DFT results

PBE gives Th5Sn3 [P63/mcm] a formation energy of -0.48 eV per atom. Measurements on it find a formation enthalpy of -510.4 kJ/mol (298 K, direct synthesis calorimetry).
r2SCAN predicts that YPtAs [P63/mmc] has a formation energy of -1.38 eV per atom.
PBE gives Pt₃TlGa₂ intermetallic [P6/mmm] a formation energy of -0.35 eV per atom.
r2SCAN gives Sn2TaO4Cl [P4/mmm] a formation energy of -1.89 eV per atom.
r2SCAN predicts that Pt₂CuZn intermetallic [Fm3̄m] has a formation energy of -0.41 eV per atom.
r²SCAN+rVV10 gives LaPd3H [Pm-3m] a formation energy of -0.59 eV per atom.
r2SCAN gives KRh2B2H [P4/mmm] a formation energy of -0.34 eV per atom.
r2SCAN predicts that ThNCl [P4/nmm] has a formation energy of -2.44 eV per atom.
r²SCAN+rVV10 gives BaYbSbH [P4/nmm] a formation energy of -1.07 eV per atom.
r²SCAN+rVV10 gives the calcium beryllium fluoride Ca₂BeF₆ [C2/c] a formation energy of -4.04 eV per atom.
r2SCAN predicts that KSmMo2O8 [I-4] has a formation energy of -2.62 eV per atom.
r2SCAN gives the barium palladium phosphide BaPdP [P2₁/c] a formation energy of -1.10 eV per atom.
PBEsol predicts that TaSBr [Imm2] has a formation energy of -1.01 eV per atom.
BEEF-vdW gives PaAl₄ intermetallic [I4/mmm] a formation energy of -0.15 eV per atom.
r2SCAN gives the calcium magnesium germanide Ca₃Mg₄Ge₄ [Immm] a formation energy of -0.58 eV per atom.
r²SCAN+rVV10 gives vacancy-ordered double perovskite cesium hexachlorotitanate a formation energy of -2.24 eV per atom. When it is measured, the formation enthalpy is -1797 kJ/mol.
HSE06+D3 gives Zn₂P₂SeS₅ [P1̄] a formation energy of -0.51 eV per atom.
r2SCAN predicts that the tin silicide SnSi₃₇ [R3] has a formation energy of 0.01 eV per atom.
PBE predicts that the barium lanthanum indium nitride BaLa₄InN₄ [Cmmm] has a formation energy of -1.00 eV per atom.
r2SCAN gives coesite-type phosphorus oxynitride a formation energy of -1.20 eV per atom. Experimentally, PON (alloy, I-42d) has a formation enthalpy of -371.7 kJ/mol (298 K, high-temperature solution calorimetry in sodium molybdate melt).
r2SCAN gives Th₂SeS [R3̄m] a formation energy of -1.88 eV per atom.
r2SCAN gives Chevrel phase CaMo₆S₈ a formation energy of -1.03 eV per atom.
PBEsol predicts that Ni₆Sn₂GeSi [Pmm2] has a formation energy of -0.40 eV per atom.
r2SCAN gives the actinium palladium nitride AcPdN [P4₂/mmc] a formation energy of -0.89 eV per atom.
r²SCAN+U gives NaNbMoO6 [Ima2] a formation energy of -2.39 eV per atom.
r2SCAN predicts that Hf2In2N [P-3m1] has a formation energy of -0.80 eV per atom.
r2SCAN predicts that Pb7Ge2Te10 [R-3m] has a formation energy of -0.31 eV per atom.
vdW-DF3-opt2 predicts that Pb₂Zn(BO₃)₂ [R3̄] has a formation energy of -1.89 eV per atom.
r2SCAN gives lead metastannate [Imma] a formation energy of -1.57 eV per atom.
r2SCAN gives the lead tantalum fluoride PbTaF₇ [P2₁/m] a formation energy of -3.25 eV per atom.
r2SCAN gives Pr2Pt4P3 [I-4m2] a formation energy of -1.23 eV per atom.
PBE predicts that CrB-type NbB [Cmcm] has a formation energy of -0.80 eV per atom.